First-principles data

Bi3Se4 in R-3m by vdW-DF-cx => ΔE$_{f}$ -0.31 eV atom⁻¹; vs expt.: formation enthalpy = -204.5 kJ/mol, or -0.3028 eV/atom (powder, 298 K, EMF of concentration cells)
Cu2In2Se3S in C2 by DFT-r2SCAN => ΔE$_{f}$ -0.58 eV atom⁻¹
ThIr2O6 in P-31m by DFT-r2SCAN => ΔE$_{f}$ -1.82 eV atom⁻¹
Ca$_{2}$YBiO$_{6}$ in P2$_{1}$/c by DFT-r2SCAN => ΔE$_{f}$ -2.67 eV atom⁻¹
Rh4SnSb3 in Pm by r2SCAN+rVV10 => ΔE$_{f}$ -0.56 eV atom⁻¹
RuCuGe₂₄Si₃₂P₆ in P1, No. 1 by r2SCANh => ΔE$_{f}$ 0.02 eV atom⁻¹
Zr$_{2}$TaFe$_{8}$Al in R3m by DFT-r2SCAN => ΔE$_{f}$ -0.17 eV atom⁻¹
CdIn$_{2}$GeP$_{4}$ in I-42m by HSE06+D3 => ΔE$_{f}$ -0.21 eV atom⁻¹